FeYB4 in Pbam | DFT-r2SCAN | formation enthalpy: -0.59 eV per atom
RhMnH2 in P4/mmm | DFT-r2SCAN | net spin moment: 0.00 Bohr magnetons per atom
MgAu2Zn in Fm-3m | DFT-PBE | density: 11.81 g/cm³ | formation energy with respect to competing phases: -10 meV/atom | energy of cohesion: 2.60 eV per atom | DOS at the Fermi level: 0.26 per eV per atom
Tl3SbS3 in R3m | r2SCAN+rVV10 | density: 7.13 g/cm³ | energy of cohesion: 3.15 eV per atom
manganese germanium diarsenide (MnGeAs2) in I-42d | DFT-r2SCAN | largest local moment: 4.09 μB | magnetization: 0.00 T | FM stabilisation energy against the most favourable competing order: -126.8 meV per magnetic atom
ThN2Br2 in Immm | rev-vdW-DF2 | net spin moment: 0.00 Bohr magnetons per atom
ZnCsSbTe in P4/nmm | DFT-PBE | density: 4.90 g/cm³ | formation energy with respect to competing phases: 205 meV/atom | energy of cohesion: 2.12 eV per atom | DOS at the Fermi level: 0.33 per eV per atom
titanium pyroarsenate (TiAs2O7) in C2 | r2SCAN+D4 | average volume per atom: 12.6 A^3/atom [experiment: TiAs2O7 (C2/c): volume = 12.46 Å³/atom (298 K, diffraction)]
PdCoP in P4/nmm | DFT-r2SCAN | incompressibility: 198 GPa
ordered NaW1.5Mo1.5S3 in P-6 | DFT-r2SCAN | density: 6.52 g/cm³ | formation energy with respect to competing phases: 105 meV/atom | energy of cohesion: 5.08 eV per atom
TaNi2 in Fddd | DFT-PBE | density: 12.43 g/cm³ | formation energy with respect to competing phases: 77 meV/atom | energy of cohesion: 6.15 eV per atom | DOS at the Fermi level: 0.73 per eV per atom
Bi2MgSr in I4/mmm | DFT-HSE06 | calculated E_gap: 0.00 eV